{"formula": "BeLa2Sb2Te", "sg": "P-6m2", "case": "at 3 GPa", "xc": "PBE", "conduction-band effective mass [m₀]": 0.49}
{"formula": "Rb4FeSbCl12", "sg": "P4/mmm", "xc": "PBE", "max. atomic spin moment m_s [μB]": 3.878}
{"formula": "ZrFe6Ge6", "sg": "P6/mmm", "case": "+2.4% biaxial strain in the (11-20) plane", "xc": "r2SCAN", "strain perpendicular to the (11-20) plane [%]": -1.055}
{"formula": "Mo4S7Se", "sg": "R3m", "xc": "SevenNet-l3i5 (machine-learned potential)", "lowest Γ-point phonon frequency excluding acoustic modes (imaginary reported as negative) [1/cm]": 39.21}
{"formula": "Fe2Co2PdNi3", "sg": "Pmm2", "case": "+4.5% shear strain between [100] and [010]", "xc": "MS2", "near-Fermi-level density of states (DOS, window half-width ≈ 0.2 eV) [states/eV per atom]": 0.469, "spin polarization P close to the Fermi level [%]": -41.18, "max. atomic spin moment m_s [μB]": 3.072}
{"formula": "PtCu3", "sg": "C2/m", "case": "+6.75% shear strain between [100] and [010]", "xc": "PET-MAD-S 1.6 (machine-learned potential)", "energy relative to the unstrained structure [meV per atom]": 10.72, "shearing stress (τ) [GPa]": 4.090}
{"formula": "HfNbP2", "sg": "P-6m2", "case": "+1.5% uniaxial strain along [1-100]", "xc": "MACE-MPA-0 (machine-learned potential)", "V/N [Å^3/atom]": 16.9}
{"formula": "cubic perovskite LaAlO3", "case": "-1.2% biaxial strain in the (111) plane", "xc": "PBEsol", "V/N [Å^3/atom]": 10.5, "lab value": "unstrained LaAlO3 (Pm-3m): volume = 11.08 Å³/atom (diffraction)"}
{"formula": "Ga4P3N", "sg": "Amm2", "xc": "LDA", "lowest Γ-point phonon frequency excluding acoustic modes (imaginary reported as negative) [1/cm]": 74.27}
{"formula": "LiCl", "sg": "F-43m", "xc": "PBEsol", "theoretical energy band gap [eV]": 5.89, "lab value": "LiCl (Fm-3m): band gap = 9.5 eV (approximate, exciton absorption not clearly separated, optical absorption)"}
{"formula": "Cu3In2AlO6", "sg": "P-3m1", "xc": "PBEsol", "conduction-band effective mass [m₀]": 0.55}
{"formula": "Sn3GeS8", "sg": "P2/m", "xc": "PBE+D3(BJ)", "hole effective mass m_h* harmonically averaged over directions [m₀]": 0.861}
{"formula": "β-NiZn", "sg": "Pm-3m", "case": "on the lattice of NiMn", "xc": "r2SCAN", "magnetic moment per atom [μB per atom]": 0.10}
{"formula": "InAuO", "sg": "P4/mmm", "xc": "RPBE", "V/N [Å^3/atom]": 19.0}
{"formula": "NiFe", "sg": "P4mm", "case": "started as P4mm", "xc": "PET-OMat-S (machine-learned potential)", "E_f [eV per atom]": -0.03}
{"formula": "Fe15Co", "sg": "Pm-3m", "case": "+2% uniaxial strain along [001], other dimensions held", "xc": "MACE-MPA-0 (machine-learned potential)", "energy relative to the unstrained structure [meV per atom]": 4.255, "uniaxial tensile stress (negative in compression) [GPa]": 5.606}